DFT results

| crystal | symmetry | system | method | remark | result | measured |
|---|---|---|---|---|---|---|
| Ta2MoAlN2 | P21/m | neutral Al-on-Ta antisite (site 2 of 2), 24-atom cell | r2SCAN+SOC | - | density of states within about 0.4 eV of the Fermi energy 0.239 states/eV per atom | - |
| orthorhombic Ir₄Co₂Ru₃ | #71 | - | vdW-DF2 | doubtful: it includes the strain energy of another functional's geometry | formation energy referenced to the I4/mmm phases of Ir₄Co₅ and Ir₄Ru₅ 17.38 meV/atom | - |
| orthorhombic LaSO(110) | #64 | 5.4 Å thick | DFT-PBEsol | - | theoretical VBM–CBM gap 2.11 eV | LaSO (Cmce): optical gap 2.56 eV (the onset of absorption within the sulphur pairs, at an unstated temperature, by diffuse reflectance, on a powder) |
| tetragonal CaMg₄Ag₂(001) | #136 | 11.3 Å thick | DFT (r2SCAN) | - | γ_surf 0.86 J m-2 | - |
| cubic HoAu₂In | #225 | - | rMS-RPBEl | - | density of states within about 0.2 eV of the Fermi energy 2.019 states/eV per atom; avg. Fermi velocity vF 2.193 10⁵ m/s; spin polarisation of the electronic states near the Fermi level -77.03 %; maximum local spin moment 3.518 Bohr magnetons | - |
| orthorhombic BaCa₂ZnSe₄ | #63 | Lu_{Ba} center, x_Lu = 25% | DFT (r2SCAN) | - | theoretical largest energy gap near the Fermi level 1.655 eV; theoretical energy gap between occupied and unoccupied states 0.000 eV | - |
| orthorhombic Ti₃Nb(010) | #38 | 6.3 Å thick | DFT (r2SCAN) | - | density of states within about 0.2 eV of the Fermi energy 1.655 states/eV per atom | - |
| tetragonal Zr₅Ag | #123 | - | HISS | - | density of states within about 0.4 eV of the Fermi energy 0.819 states/eV per atom | - |
| cubic AgInBi(110) | #216 | 7.2 Å thick | DFT (LDA) | doubtful: it includes the strain energy of another functional's geometry | γ_surf 0.61 J m-2 | - |
| orthorhombic HgZn₂SSe₂(010) | #44 | 4.0 Å thick | DFT-PBEsol | - | γ_surf 0.28 J m-2 | - |
| tetragonal Ti₁₂PtIn₃ | #123 | neutral V_{Ti} center (site 4 of 5), 32 atoms per supercell | SG4 | - | density of states within about 0.4 eV of the Fermi energy 1.432 states/eV per atom | - |
| TaNb3O8F4 | Pmm2 | - | DFT-PBEsol | - | heat of formation -2.92 eV atom⁻¹ | - |
| monoclinic EuAg₄In₈ | #12 | neutral V_{In} center (site 2 of 4), 26 atoms per supercell | DFT (r2SCAN) | - | density of states within about 0.4 eV of the Fermi energy 0.573 states/eV per atom; spin polarisation of the electronic states near the Fermi level 44.22 %; net spin magnetic moment per cell 14.1 Bohr magnetons; maximum local spin moment 6.544 Bohr magnetons | - |
| hexagonal KInO₂ | #194 | - | DFT (r2SCAN) | - | volume per atom 14.5 A^3/atom | - |
| orthorhombic FeAl₃Si₂ | #60 | Os_{Fe} center, 1 of 4 replaced | DFT-PBEsol | - | ΔE_sub -0.07 eV | - |
| tetragonal La₂IrPd(110) | #123 | 10.1 Å thick | r2SCAN+SOC | doubtful: it includes the strain energy of another functional's geometry | γ_surf 0.75 J m-2 | - |
| InSbTe2 | P4/mmm | neutral Sb-on-In antisite, 32-atom cell | hybrid DFT (HSE06) | - | theoretical energy gap between occupied and unoccupied states 0.000 eV | - |
| monoclinic Na₅RuO₄ | #12 | - | hybrid DFT (HSE06) | - | heat of formation -1.34 eV atom⁻¹ | - |
| Mn2Pd3 | I4/mmm | (101) surface, 9.0 Å film | BLYP | not the ground state | total magnetic moment per atom 1.84 μB/atom | - |
| triclinic Cu₄Ge₂Te₃Se₃ | #1 | - | r2SCAN50 | - | median optical transition energy 6.476 eV | - |
| tetragonal Rh₂Pt(100) | #139 | 9.5 Å thick | r2SCAN+SOC | doubtful | density of states within about 0.2 eV of the Fermi energy 1.636 states/eV per atom | - |
| Ni2HfGe2 | P4/nmm | - | DFT-PBEsol | - | volume per atom 14.3 A^3/atom | - |
| W2Mo4C5Si | P3m1 | - | PBEsol+DMFT | - | largest long-lived d-shell local moment in the paramagnetic state 0.067 Bohr magnetons; largest instantaneous d-electron local moment 1.722 Bohr magnetons | - |
| La2Rh3AuGa4 | P-4m2 | neutral Rh vacancy (4-fold site), 30-atom cell, from the pure elements | r2SCAN+SOC | doubtful: it includes the strain energy of another functional's geometry | formation energy E_f 1.07 eV | - |
| orthorhombic In₂Au₄BiSb | #38 | - | DFT-PBEsol | - | density of states within about 0.4 eV of the Fermi energy 0.379 states/eV per atom | - |
| cubic tungsten dinitride | #227 | - | DD-RSH-CAM | - | theoretical largest energy gap near the Fermi level 1.405 eV; theoretical energy gap between occupied and unoccupied states 1.405 eV | - |
| AlGeTe₃ | - | neutral V_{Al} center in a sheet, 40 atoms per supercell | DFT-PBEsol | doubtful: the moment doesn't fit the electron count, so bands are partly filled on this k-mesh | theoretical largest energy gap near the Fermi level 0.872 eV; theoretical energy gap between occupied and unoccupied states 0.000 eV | - |
| La5Ag2Sn | I4/mcm | neutral La vacancy (14-fold site), 32-atom cell, from the pure elements | mBEEF | doubtful: it includes the strain energy of another functional's geometry | formation energy E_f 1.32 eV | - |
| monoclinic SrCaMg₄Pt₂ | #6 | - | DFT (r2SCAN) | - | density of states within about 0.4 eV of the Fermi energy 0.500 states/eV per atom | - |
| CsAgBr2Cl | I4/mmm | neutral Ag vacancy (next to 4 Br and 2 Cl), 30-atom cell, from the pure elements | DFT-PBEsol | doubtful | formation energy E_f 1.40 eV | - |
| monoclinic In₅AlAs₂Sb₄ | #6 | neutral Sb_{In} center (site 3 of 5), 24-atom supercell, referenced to the pure elements | DFT (LDA) | doubtful: it includes the strain energy of another functional's geometry | formation energy E_f 1.32 eV | - |
| Co2Pt3 | I4/mmm | (110) surface, 5.7 Å film | hybrid DFT (HSE06) | - | work function φ 5.04 eV | - |